First-principles data

With SOGGA11, we obtain for Ir replacing Li in ilmenite lithium niobate (substituted fraction x = 1/8) (remark: doubtful: it includes the strain energy of another functional's geometry) a substitution energy of 7.5 eV.
Calculations on the (001) surface of Pb5S4Se [I4/m] (11.9 Å film) with PET-MAD-S 1.6 (machine-learned potential) yield a surface energy of 0.2 J/m2.
With hybrid DFT (HSE06), we obtain for tetragonal WPt5Zn4 intermetallic [P4/mmm] a density of states within about 0.2 eV of the Fermi level of 0.248 states/eV per atom.
With TM, we obtain for the (001) face of tetragonal VW2 intermetallic [I4/mmm] (t_film = 4.6 Å) a work function of 3.8 eV.
With PBEsol+DMFT, we obtain for neutral He at an interstitial site in cubic WCr4Al intermetallic [F-43m] (24-atom host supercell) a largest lasting moment of a d shell in the paramagnet of 0.173 μB and a largest instantaneous moment of a d shell of 1.934 μB.
With optB88-vdW, we obtain for the (010) face of orthorhombic ZnInNO [Pmc21] (t_film = 11.6 Å) an electron affinity of 5.4 eV.
With r2SCAN+D3(BJ), we obtain for monoclinic In2AlGaSSe3 [Pm] a density of 4.735 g/cm³, a mean distance to the nearest neighbour of 2.445 Å, a lattice constant a of 6.641 Å, a lattice constant b of 3.807 Å, a lattice constant c of 8.541 Å and a β of the conventional cell of 104.8 °.
With B3PW91, we obtain for Ga substituting for In (site 7 of 7) in In7P2As4Sb [Cm] (1 in 21) (remark: doubtful: the k-mesh, or the interpolation on it, may be too coarse) a computed widest gap near the Fermi level of 0.566 eV and a computed gap between filled and empty levels of 0.566 eV.
Calculations on Sr3SiO [Imma] with DFT (PBEsol) yield a lattice constant a of 7.050 Å, a lattice constant b of 9.990 Å, a lattice constant c of 7.091 Å, a density of 4.082 g/cm³, a mean distance to the nearest neighbour of 2.647 Å and a mean distance from O to its 6 nearest neighbours of 2.527 Å.
Calculations on the (100) surface of CrMnAl [I4mm] (7.1 Å film) with DFT (PBEsol) (remark: doubtful) yield a density of states within about 0.2 eV of the Fermi level of 0.824 states/eV per atom, a spin polarisation near the Fermi level of 29.82 % and a largest spin moment on one atom of 3.110 μB.
With DFT (r2SCAN), we obtain for a neutral H interstitial in K3NiO2 [P41212] (24-atom cell) a net spin moment of the cell of 5 μB and a largest spin moment on one atom of 1.268 μB.
Calculations on Sn replacing Bi in trigonal Y6CuBi2 intermetallic [P31m] (substituted fraction x = 1/6) with DFT (r2SCAN) yield a lattice constant a of 8.382 Å, a lattice constant c of 4.197 Å, a mean distance from the doped site to its 9 nearest neighbours of 3.253 Å and a change in volume per atom of -0.335 %.
With DFT-LDA, we obtain for Cl replacing O (next to 1 H and 1 Se) in triclinic KHSeO3 (potassium hydrogen selenite) [P-1] (substituted fraction x = 1/12) a computed gap between filled and empty levels of 0.628 eV.
Calculations on a neutral Y vacancy (site 1 of 2) in Y2ScInN4 [C2/m] (32-atom cell, from the pure elements) with r2SCAN+D3(BJ) yield a formation energy of 10.0 eV.
With DFT (r2SCAN), we obtain for ZrCr5MoP4 [Amm2] (remark: doubtful: it relaxed to a cell whose proportions differ from the given one's by over 8%) a formation energy of -0.6 eV/atom.
With TASK, we obtain for a neutral Sb vacancy defect (site 2 of 2) in tetragonal Al4PAsSb2 [I-4] (40-atom host supercell) a net spin moment of the cell of 0.989 μB and a largest spin moment on one atom of 0.060 μB.
Calculations on tetragonal PtCu4 intermetallic [I4/m] with hybrid DFT (HSE06) yield a density of states within about 0.2 eV of the Fermi level of 0.233 states/eV per atom.
Calculations on a (11-20) film of Zr3O (about 11 Å thick, with Ti for the outermost Zr) with hybrid DFT (HSE06) yield a density of states within about 0.2 eV of the Fermi level of 0.406 states/eV per atom, a spin polarisation near the Fermi level of 2.72 % and a largest spin moment on one atom of 1.166 μB.
Calculations on neutral antisite Sn on the Au sublattice (site 2 of 3) in orthorhombic Y6Au5Sn intermetallic [Cmmm] (36-atom host supercell) with rev-vdW-DF2 yield a density of states within about 0.4 eV of the Fermi level of 0.766 states/eV per atom.
Calculations on a neutral Ta vacancy defect (site 1 of 5) in monoclinic hafnium tantalum carbide HfTa7C8 [P2/m] (32-atom supercell, referenced to the pure elements) with OFR2 (remark: doubtful: it includes the strain energy of another functional's geometry) yield a formation energy of 4.0 eV.
With DFT (PBEsol), we obtain for a neutral S vacancy defect (site 3 of 4) in monoclinic Mg3Cd3S4Te2 [Cm] (36-atom supercell, referenced to the pure elements) a formation energy of 2.8 eV.
Calculations on the (11-20) surface of TiSe [P-6m2] (10.1 Å film) with DFT (r2SCAN) yield a density of states within about 0.2 eV of the Fermi level of 0.515 states/eV per atom.
With hybrid DFT (HSE06), we obtain for the (100) surface of BaCaPb [P4/nmm] (10.5 Å film) a computed band gap of 0.3 eV.
With DFT (r2SCAN), we obtain for the (101) face of tetragonal Hf4NiSn intermetallic [P4/mcc] (t_film = 6.3 Å) a work function of 3.8 eV.
With mBEEF, we obtain for rhombohedral barium strontium platinum germanide BaSrPtGe [R3m] a density of states within about 0.4 eV of the Fermi level of 0.731 states/eV per atom.
Calculations on a neutral Ta vacancy (site 2 of 2) in Ta2WSe2Te4 [P3m1] (36-atom cell, from the pure elements) with rev-vdW-DF2 (remark: doubtful: it includes the strain energy of another functional's geometry) yield a formation energy of 1.6 eV.
Calculations on rhombohedral KN3 (potassium azide) [R-3m] with DFT (r2SCAN) yield a volume of 20 Å³/atom. In experiments on KN3 (I4/mcm), the volume is 16.62 Å³/atom (diffraction).
With SCAN, we obtain for triclinic Cd4HgSeTe4 [P1] a hole mass (harmonic mean over directions) of 0.122 m_e.
Calculations on Ti replacing Ta in trigonal barium lanthanum tantalum oxide Ba3LaTa2O9 [P-3m1] (substituted fraction x = 1/6) with PET-OMAD-S (machine-learned potential) yield a substitution energy of -1.7 eV.
With DFT (PBEsol), we obtain for rhombohedral calcium scandium selenide CaScSe2 [R-3m] a lowest optical phonon at the zone centre (negative if imaginary) of 149.5 cm⁻¹.
With DFT (PBEsol), we obtain for a neutral P vacancy defect (site 2 of 3) in tetragonal lanthanum rhodium zinc phosphide La2Rh3ZnP4 [P-4m2] (30-atom supercell, referenced to the pure elements) a formation energy of 2.0 eV.
Calculations on Y4ZnAl3 [P4/mmm] with DFT (r2SCAN) yield a lattice constant a of 3.549 Å, a lattice constant c of 14.74 Å, a density of 4.489 g/cm³, a mean distance to the nearest neighbour of 3.105 Å and a shortest distance between two atoms of 3.076 Å.